Calculated properties

* C15 TiCo₂ (space group Fd3̄m): r2SCAN average volume per atom 12 Å³ per atom [observed: volume 12.55 Å³/atom (diffraction)]
* Ba₃PbSbSe₂Br (space group Immm): HSE06 average volume per atom 37 Å³ per atom
* layered lithium cobalt oxide, +1.2% uniaxial strain along [1-100]: r2SCAN average volume per atom 8 Å³ per atom [observed: unstrained LiCoO2 (R-3m): volume 8.04 Å³/atom (298 K, diffraction)]
* Ti-Pd-Ni-Al compound TiPdNiAl (space group F4̄3m): r2SCAN lattice parameter along the a axis 6.046 Å, density ρ 7.213 g/cm³, mean distance to the closest neighbouring atom 2.618 Å
* PbMgCd₂TeSSe₂ (space group P1): r2SCAN average bond length from Mg to its 4 closest atoms 2.612 Å
* full-Heusler TiFe₂Ge: PBEsol (remark: without LO-TO splitting) maximum zone-center phonon frequency (no LO-TO splitting) 301 cm^-1
* Si₃P₄ (space group Fd3̄m): LDA average volume per atom 17 Å³ per atom
* lanthanum aluminum silicide LaAlSi (space group I4₁md): r2SCAN+SOC calculated E_g 0.0 eV
* stannite Ag₂CoSnS₄, +1.6% biaxial strain in the (100) plane: PBEsol highest Γ-point phonon frequency of the simulation cell 333.3 cm^-1, largest local magnetic moment (spin contribution) 1.929 μB, E_strain 1.739 meV per atom, mean biaxial stress (tension positive) 0.802 GPa
* RuS2 (space group P42/mnm): HSE06 formation energy from the elements -0.3 eV atom⁻¹ [observed: RuS2 (Pa-3): formation enthalpy -48.1 kcal/mol (298 K)]
* HfSn₃SSe₇ (space group P3m1): B3LYP calculated E_g^dir 2.092 eV
* super-Cmcm indium antimonide, +2.4% uniaxial strain along [100], other dimensions held: LDA density of states within about 0.4 eV of the Fermi energy 0.400 states/eV per atom